Computed values

- rutile FeF2, under uniaxial strain of -1% in the [100] direction: PET-OMat-S (machine-learned potential) atomic volume 12.8 Å³ per atom; vs expt.: unstrained FeF2 (P42/mnm): volume = 12.16 Å³/atom (diffraction)
- SrMg2As2 [P-3m1]: PET-OMAD-S (machine-learned potential) atomic volume 24.6 Å³ per atom
- α-PbF2 [Pnma]: PET-OMAD-S (machine-learned potential) atomic volume 15.8 Å³ per atom; vs expt.: volume = 15.91 Å³/atom (diffraction)
- Cu2MgSnS4 [P-3m1], at 4 gigapascals: AM05 atomic volume 20.5 Å³ per atom
- Sc12MnCoTe4 [P-62m], at 2 GPa: PBEsol atomic volume 20.4 Å³ per atom
- Ba2SbNbTe6 [P-3m1]: PET-OMAD-S+D3(BJ) (machine-learned potential) atomic volume 31.3 Å³ per atom
- CsLiWO4 [I-4]: PET-MAD-S 1.6 (machine-learned potential) atomic volume 20.5 Å³ per atom
- Ge5Sn [I-4m2], under uniaxial strain of -0.75% in the [001] direction: PBEsol atomic volume 24.7 Å³ per atom
- In [Pm-3m], at 1 gigapascals: PBE+D3(BJ) atomic volume 26.9 Å³ per atom; vs expt.: In (I4/mmm) at ambient pressure: volume = 26.02 Å³/atom (diffraction)
- P [Cmce], +1.6% (010) biaxial strain: PBE+D4 atomic volume 18.2 Å³ per atom; vs expt.: unstrained P (Cmce): volume = 19.03 Å³/atom (293 K, diffraction)
- NdYAu2Bi4 [P4mm]: PBEsol atomic volume 25.6 Å³ per atom
- 2H-WSe2, at 1.5 gigapascals: PET-OMAD-S+D3(BJ) (machine-learned potential) atomic volume 18.4 Å³ per atom; vs expt.: WSe2 (P63/mmc) at ambient pressure: volume = 20.15 Å³/atom (diffraction)
- Au2InSnSb2 [R3m], under uniaxial strain of -1.5% in the [0001] direction: PBE atomic volume 26.2 Å³ per atom
- Pd3Nb2Se8 [Pbam], -1.2% biaxial strain in the (010) plane: PBE atomic volume 23.9 Å³ per atom
- IrRhCo8 [P3m1], -0.75% (0001) biaxial strain: PBE atomic volume 11.7 Å³ per atom
- ordered BaHf0.5Zr0.5O3 [P4/mmm]: PBEsol atomic volume 14.4 Å³ per atom
- hexagonal close-packed Mg, at 1.5 gigapascals: PW91 atomic volume 22.0 Å³ per atom; vs expt.: Mg (P63/mmc) at ambient pressure: volume = 23.24 Å³/atom (diffraction)
- AlBN2 [P-6m2], at 6 gigapascals: LDA atomic volume 10.4 Å³ per atom
- In2CoNiBi2 [R3m], +2.25% uniaxial strain along [0001]: PBE atomic volume 22.5 Å³ per atom
- Cs2SnPbCl6 [P4/mmm]: PET-MAD-S 1.6+D3(BJ) (machine-learned potential) atomic volume 35.0 Å³ per atom
- cubic K2MnF6: PBEsol atomic volume 15.0 Å³ per atom
- C [R-3m], initial structure: R-3m, variant 2: r2SCAN+rVV10 atomic volume 8.9 Å³ per atom; vs expt.: C (Fd-3m): volume = 5.67 Å³/atom (303 K, diffraction)
- Li2TaNbO6 [Pmm2]: PBE atomic volume 12.7 Å³ per atom
- ordered Mg1.5Zn0.5GeO4 [R-3m]: MACE-MPA-0 (machine-learned potential) atomic volume 10.6 Å³ per atom